DFT results

Crystal	Space group	Case	Method	Remark	Result	observed
Bi5SbTe9	Cm	isolated sheet, 2 monolayers	PBE0@PBE	-	calculated smallest direct gap 1.344 eV	-
GaBSb2	R3m	(11-20)-oriented surface, 8.1 Å thick film	GGA-PBE	-	ionization energy 4.61 eV	-
AlH3 (alane)	Pnnm	(0 1 0)-oriented surface, 3.7 Å thick film	HSE03	-	calculated band gap 4.12 eV	bulk AlH3 (R-3c): optical gap = 3.72 eV (powder, UV-vis diffuse reflectance absorption edge)
Co9Ag2Cu	Pm	-	GGA-PBE	doubtful: it includes the strain energy of another functional's geometry	formation energy 0.22 eV/atom	-
Pd5Cu2	C2/m	-	PET-OMat-S (machine-learned potential)	without LO-TO splitting	highest zone-center phonon frequency 209 cm-1	-
ordered BeTe0.75Se0.25	P-43m	-	GGA-PBEsol	-	density 4.992 g/cm³; mean distance to the nearest neighbour 2.328 Å; lattice constant a 5.491 Å; mean distance from Te to its 4 nearest neighbours 2.414 Å; mean distance from Se to its 4 nearest neighbours 2.276 Å	-
TaWMo4P6	Pmm2	neutral vacant P site (site 2 of 4), supercell size: 24 atoms	GGA-PBEsol	-	mean outward shift of the defect site's first shell of neighbours 0.015 Å; largest shift of a host atom 0.083 Å	-
RhCuAl4	I422	(1 0 0)-oriented surface, 12.0 Å thick film	LDA	-	work function 4.43 eV	-
fluorite-type cobalt disilicide	-	(1 1 1)-oriented surface, 9.2 Å thick film	GGA-PBE	doubtful: it includes the strain energy of another functional's geometry	surface energy 1.49 J/m2	-
Ag3Pd	Pm-3m	(111) surface, 11.8 Å film	EAM (force field)	-	surface energy 1.03 J/m2	-
FeAl (iron monoaluminide)	-	film with its surfaces parallel to the (110) planes, slab thickness of about 8 Å	GGA-PBEsol	-	density of states within about 0.2 eV of the Fermi level 0.965 states/eV per atom; spin polarisation near the Fermi level -58.64 %; largest spin moment on one atom 1.950 μB	-
K2MnTe2	Ibam	-	revPBE	-	calculated widest gap near the Fermi level 1.067 eV; calculated gap between filled and empty levels 1.067 eV	-
RbRu2Ge2	Fddd	-	GGA-PBE	-	formation energy -0.03 eV/atom	-
PtNiSi2	Pmn21	-	GGA-PBE	-	volume 13.9 Å³/atom	-
B2CSe	R3m	isolated sheet, 3 monolayers	LAK	doubtful	electron affinity 3.42 eV	-
TiGeSi	C2/c	(0 0 1)-oriented surface, 4.4 Å thick film	LDA	-	work function 4.04 eV	-
ordered FeTe0.25S1.75	R3	-	GGA-PBE	-	formation energy -0.40 eV/atom	-
ordered AlTa0.5Nb0.5O4	Cm	-	GGA-PBE	-	volume 12.1 Å³/atom	-
Ga3AlAs4	Cm	Ge substituting for Al (site 1 of 2), 1 in 4	GGA-PBEsol	-	lattice constant a 13.20 Å; lattice constant b 8.069 Å; lattice constant c 9.598 Å; mean distance from the doped site to its 4 nearest neighbours 2.501 Å; change in volume per atom 0.863 %	-
BiScSe2Te	R3m	-	r²SCAN	doubtful: it includes the strain energy of another functional's geometry	formation energy -0.99 eV/atom	-
Ta2Si (ditantalum silicide)	I4/mcm	-	LDA	-	lattice constant a 6.093 Å; lattice constant c 5.010 Å	a = 6.157 Å (tetragonal)
body-centered cubic molybdenum	-	(0 0 1)-oriented surface, 4.7 Å thick film	LDA	-	density of states within about 0.2 eV of the Fermi level 2.181 states/eV per atom	-
MoWO6	P4mm	V substituting for Mo, 1 in 4	GGA-PBE	-	substitution energy 0.70 eV	-
γ-InSe	R3m	sheet, 3 layers	HSE06@PBE	-	calculated band gap 1.31 eV	InSe (R3m): band gap = 1.62 eV (nanostructure, 4 layers, 300 K, Photoluminescence)
ordered Sr0.5Ca0.5Pt3O4	Pm-3	-	r²SCAN	doubtful: it includes the strain energy of another functional's geometry	energy of mixing from CaPt3O4 and SrPt3O4 in the Pm-3n structure -6.749 meV/atom	-
PbSO3 (lead(II) sulfite)	P21/m	(0 1 0)-oriented surface, 8.1 Å thick film	SevenNet-0 (machine-learned potential)	-	surface energy 0.33 J/m2	-
HfSnGeSi3N8	Pm	-	GGA-PBEsol	-	formation energy -0.75 eV/atom	-
Bi2Se	P-3m1	substitutional Cl impurity at the Se site (6-fold site), sublattice concentration 1/12	LDA	-	density of states within about 0.4 eV of the Fermi level 0.502 states/eV per atom	-
IrCuAl4	R-3m	neutral H at an interstitial site, pure-element reservoirs, 24-atom supercell	PET-MAD-S 1.6 (machine-learned potential)	-	formation energy 0.32 eV	-
ordered HfSe1.25S0.75	-	isolated sheet	GGA-PBEsol	doubtful: the cell and its end members may not have kept one structure	energy of mixing from HfS2 and HfSe2 as such sheets 0.444 meV/atom	-
B1 titanium monocarbide	-	-	r²SCAN	-	density of states within about 0.2 eV of the Fermi level 0.128 states/eV per atom	-
CoNi2Cu	Pmm2	(110) surface, 4.0 Å film	GGA-PBEsol	-	density of states within about 0.2 eV of the Fermi level 1.250 states/eV per atom; spin polarisation near the Fermi level -69.56 %; largest spin moment on one atom 1.809 μB	-